First-principles data

According to PBEsol+SOC, Heusler MnCo2Sb (Fm-3m) has a magnetic moment of 1.49 μB/atom.
According to DFT (PBEsol), Hf<sub>2</sub>Au<sub>3</sub>Ag (P4mm) (remark: without LO-TO splitting) has a highest Γ-point phonon frequency of 164 1/cm.
At the DFT (PBEsol) level, MgGa<sub>2</sub>HfO<sub>6</sub> (R3) (-1.2% uniaxial deformation along [11-20]) shows a lowest Γ-point phonon frequency excluding acoustic modes (imaginary reported as negative) of 139.8 1/cm, a mean clamped-ion dielectric constant of 4.304 and a directionally averaged long-wavelength refractive index of 2.075.
According to DFT (PBEsol), kesterite Cu<sub>2</sub>ZnGeTe<sub>4</sub> (biaxially strained by +1% in the (110) plane, cell otherwise fixed) has a lowest Γ-point phonon frequency excluding acoustic modes (imaginary reported as negative) of 55.11 1/cm.
At the HSE06 hybrid DFT level, L12 Fe<sub>3</sub>Pt (Pm-3m) ((110) biaxial strain, ε = +2.4%) shows a volume of 13.6 Å3/atom. In the lab, unstrained Fe3Pt (Pm-3m) shows a volume of 12.97 Å³/atom (diffraction).
According to PET-OMat-S (machine-learned potential), NaLaZrO<sub>4</sub> (P4/nmm) (remark: without LO-TO splitting) has a highest Γ-point phonon frequency of 760 1/cm.
According to SevenNet-0 (machine-learned potential), ReRh2 (Cmcm) (-2% biaxial strain in the (010) plane) has an E(ε) − E(0) of 7.384 meV/atom and a direction-averaged in-plane stress σ<sub>ip</sub> (positive for tension) of -4.145 GPa.
At the DFT (PBEsol) level, K<sub>4</sub>Ba<sub>4</sub>AsP<sub>3</sub> (P-43m) shows a maximum zone-centre phonon frequency ω<sub>max</sub> of the modelled cell of 199.0 1/cm and a ΔH<sub>mix</sub> relative to KBaP (F-43m) and KBaAs (F-43m) of 1.141 meV/atom.